Compound & Symmetry & System & Theory & Remark & Calculated smallest direct gap [eV] & lab value \\
\hline
vacancy-ordered double perovskite rubidium hexabromopalladate & Fm-3m, no. 225 & - & HSE06@PBE & - & 1.459 & - \\
hexagonal diamond silicon & P63/mmc, no. 194 & - & HSE06 & - & 1.800 & Si (Fd-3m): smallest direct gap 3.4 eV (298 K, at Γ) \\
fluorite calcium fluoride & - & - & GW (G₀W₀@PBE) & - & 10.90 & smallest direct gap 12.1 eV (far-UV reflectance) \\
NaNCO & R3m & +2% biaxial strain in the (11-20) plane, other dimensions held & AM05 & - & 4.635 & - \\
half-Heusler NiSbSc & - & [001] axis strained uniaxially by -2.4% & PBEsol & doubtful: the gap is so narrow that the bands may be crossed or inverted & 1.254 & - \\
BGaNP & P3m1, no. 156 & (0001) biaxial strain, ε = +3.6% & GW (G₀W₀@PBE) & - & 1.266 & - \\
Ruddlesden-Popper Ba2SnO4 & I4/mmm & +1.6% uniaxial strain along [001], other dimensions held & HSE06@PBE & - & 4.586 & - \\
BN & F-43m & +3% uniaxial strain along [110], other dimensions held & PBEsol & - & 8.242 & BN (hexagonal (layered), P63/mmc): smallest direct gap 6.42 eV (film, 300 K, photocurrent excitation spectroscopy) \\
half-Heusler GePdTi & - & pressurized to 20 GPa & GW (G₀W₀@PBE) & - & 2.165 & - \\
wurtzite zinc sulfide & P63mc, no. 186 & (0001) biaxial strain, ε = +1% & PBEsol & - & 2.136 & unstrained ZnS (2H, P63mc): band gap 3.89 eV \\
sodium iodide & Fm-3m, no. 225 & pressurized to 1.5 GPa & HSE06@PBE & - & 4.900 & NaI (Fm-3m) at ambient pressure: band gap 5.9 eV (at an uncertain temperature) \\
aluminum arsenide & - & [111] axis strained uniaxially by -1% & HSE06@PBE & - & 2.745 & unstrained AlAs (cubic, F-43m): smallest direct gap 2.95 eV \\
rhombohedral sodium azide & - & pressurized to 9 GPa & HSE06@PBE & - & 5.430 & - \\
rocksalt cesium fluoride & Fm-3m, no. 225 & pressurized to 3 GPa & GW (G₀W₀@PBE) & - & 8.279 & - \\
Al2As2GaP & P3m1, no. 156 & - & PBEsol & - & 1.325 & - \\
B3 beryllium telluride & - & under uniaxial strain of +2% in the [111] direction, other dimensions fixed & GW (G₀W₀@PBE) & - & 4.395 & unstrained BeTe (F-43m): smallest direct gap 4.1 eV (298 K) \\